With GGA-PBEsol, we obtain for Al2BP3 (P3m1) (at 3 GPa) an atomic volume of 17.0 A^3/atom.
In experiments on VMgO3 (Cmmm), the volume is 13.88 Å³/atom (diffraction). With GGA-PBEsol, we obtain for VMgO3 (#63) an atomic volume of 13.9 A^3/atom.
Calculations on NiPb2F6 (#147) with BEEF-vdW yield a heat of formation of -2.27 eV/atom.
With PET-MAD-S 1.6 (machine-learned potential), we obtain for ordered SnS0.25Se0.5Te0.25 (#10) (at the lattice parameters of Pb4SSe2Te) a lowest q = 0 optical phonon frequency ν_opt (minus sign if imaginary) of -117.8 cm⁻¹.